* O′3-type Na3SbCo2O6: HSE06 largest atomic spin magnetic moment 2.684 Bohr magnetons; vs observed: ordered moment = 1.79 μB (for Co, 1.5 K, neutron powder diffraction)
* Ca2ZnO3(110) surface (No. 36), 11.2 Å film: HSE12s (remark: doubtful: the cells may differ in a second way, such as a distortion that only some of them made, so their differences needn't come from the stated change) calculated direct band gap 3.238 eV
* GdFeO3-type lanthanum titanium trioxide(100) surface, 8.4 Å film: HSE06 WF 2.83 eV
* Pb3Se2Te (P-3m1): r²SCAN atomic volume 31.2 A^3/atom
* HfNi2Te3(110) surface (No. 12), 11.2 Å film: PBEsol electronic DOS in a window of about ±0.2 eV centered on the Fermi energy 0.632 states/eV per atom
* Hf3Zr3TaN8 (No. 166): PBEsol electronic DOS in a window of about ±0.4 eV centered on the Fermi energy 0.285 states/eV per atom
* VPt2SSe5 (Cm): r²SCAN net spin moment 0.11 Bohr magnetons per atom
* In2Ga3Sb5 (I-4m2): PBEsol atomic volume 30.9 A^3/atom
* ordered Ga0.625Al0.375P0.625As0.375 (No. 1): HSE06 calculated largest Eg near the Fermi energy 1.193 eV, calculated energy of the lowest unoccupied state relative to the highest occupied state 1.193 eV
* ordered Ga0.5Al1.5NAs (No. 156), neutral missing N atom (V_N) (next to 4 Al), 32-atom cell, from the pure elements: r²SCAN ΔEf 3.45 eV
* NbIr (Pmma), Mo substituting for Nb (site 2 of 2), 1 in 12: r²SCAN electronic DOS in a window of about ±0.4 eV centered on the Fermi energy 0.783 states/eV per atom
* MnCu2Ga (Fm-3m), V substituting for Mn, 1 in 8: PBEsol length of lattice vector a 5.850 angstrom, ⟨dNN⟩ (dopant site, 8-fold coordination) 2.564 angstrom, volume change per atom 0.336 %